r2SCAN run on hexagonal TaNb4VN6 [P-6], +1% [1-100] uniaxial strain finished: density of states within about 0.4 eV of the Fermi level = 0.195 states/eV per atom, energy relative to the unstrained cell = 1.320 meV/atom, uniaxial stress, positive in tension = 4.074 GPa
LDA run on tetragonal TaRuCo2 [P4/mmm] finished: density of states within about 0.2 eV of the Fermi level = 1.005 states/eV per atom, mean Fermi velocity = 3.356 10⁵ m/s
PET-OMat-S (machine-learned potential) run on 21R-SiC, (0001) in-plane biaxial strain of +1.2% finished: volume = 11 Å³/atom; vs experiment: unstrained SiC (P3m1): volume 10.35 Å³/atom (diffraction)
rVV10 run on rhombohedral Ni3CuAl4 [R-3m] finished: density of states within about 0.2 eV of the Fermi level = 0.348 states/eV per atom
PBEsol run on orthorhombic W3Mo2 [Fmmm], (100) in-plane biaxial strain of -3.6% finished: density of states within about 0.2 eV of the Fermi level = 0.532 states/eV per atom, energy relative to the unstrained cell = 78.34 meV/atom, mean in-plane stress, positive in tension = -22.52 GPa
CHGNet 0.3.0 (machine-learned potential) run on tetragonal MnAu2 [I4/mmm] finished: volume = 17 Å³/atom
PBE run on orthorhombic SnSiO4 [Pmn2_1], (001) in-plane biaxial strain of +1% finished: volume = 10 Å³/atom
MACE-MPA-0 (machine-learned potential) run on trigonal Li2Ag4Se3 [P-3m1] (remark: doubtful: it includes the strain energy of another functional's geometry) finished: energy of formation = -0.3 eV/atom
r2SCAN+rVV10 run on tetragonal BaSr2Ti3O9 [P4/mmm] finished: mean electron mass = 0.61 m_e
PBE run on Hf3ZrN4 [I4/mmm], +1.2% biaxial strain in the (110) plane finished: strain normal to the (110) plane = -0.832 %
PBE run on orthorhombic MnFeCoPd [Amm2] finished: net moment = 2.2 μB/atom
r2SCAN run on MgCu2-type ZrW2, (001) in-plane biaxial strain of +0.75% finished: calculated band gap = 0.0 eV; vs experiment: unstrained ZrW2 (Fd-3m): band gap 0 eV (a metal, no gap)
LDA run on Ga3Al3NSb5 [P3m1] finished: energy of formation = 0.0 eV/atom
r2SCAN+rVV10 run on MgSiO3 [R3c] finished: lowest optical phonon at the zone centre (negative if imaginary) = 283.4 cm⁻¹
PBEsol run on Na2VNO6 [R32], on the lattice of Na2NbNO6 finished: calculated smallest direct gap = 1.889 eV
r2SCAN run on trigonal Hf6CN5 [P-3m1] finished: volume = 12 Å³/atom
PBE run on tetragonal InPS4 [I-4], +2% [100] uniaxial strain finished: lowest optical phonon at the zone centre (negative if imaginary) = 75.02 cm⁻¹, mean electronic relative permittivity = 5.300, long-wavelength refractive index (mean over directions) = 2.302; vs experiment: unstrained InPS4 (I-4): refractive index 2.5125 (at 508.6 nm, along c)
PBEsol run on tetragonal Cs2PbSnBr6 [P4/m], using the Cs2PbSnI6 cell parameters finished: mean distance to the nearest neighbour = 3.274 Å, mean distance from the Br site to its 2 nearest neighbours = 3.085 Å
PBE run on TaS2, isolated sheet, biaxial in-plane strain ε = +1.5% finished: density of states within about 0.2 eV of the Fermi level = 0.757 states/eV per atom, energy relative to the unstrained cell = 7.254 meV/atom, mean in-plane stress, positive in tension = 2.285 N/m
MACE-MPA-0 (machine-learned potential) run on rhombohedral Al4HfTaC5 [R3m] finished: shear modulus (Hill average) = 117.3 GPa, Young's modulus (Hill average) = 298.6 GPa, elastic constant C11 = 419.5 GPa, elastic constant C12 = 177.5 GPa, elastic constant C13 = 114.0 GPa, elastic constant C33 = 345.2 GPa
r2SCAN run on orthorhombic CuSe, +0.75% [001] uniaxial strain finished: longest distance from Cu to its first shell of neighbours = 2.481 Å, mean transverse strain = -0.073 %
PBE+D3(BJ) run on tetragonal BiOBr [P4/nmm] finished: lowest optical phonon at the zone centre (negative if imaginary) = 64.24 cm⁻¹, mean electronic relative permittivity = 6.729, long-wavelength refractive index (mean over directions) = 2.594, birefringence (extraordinary less ordinary index) = -0.382; vs experiment: BiOBr (layered BiOBr, P4/nmm): refractive index 2.2 (nanostructure, at 1550 nm, in the basal plane, spectral ellipsometry)
PBEsol run on TiNiGe2 [Pmn21], -2.25% biaxial strain in the (001) plane finished: density of states within about 0.2 eV of the Fermi level = 0.414 states/eV per atom, energy relative to the unstrained cell = 12.62 meV/atom, mean in-plane stress, positive in tension = -6.426 GPa
PBE+U run on tetragonal LiNi2InF8 [I422] finished: largest spin moment on one atom = 1.878 μB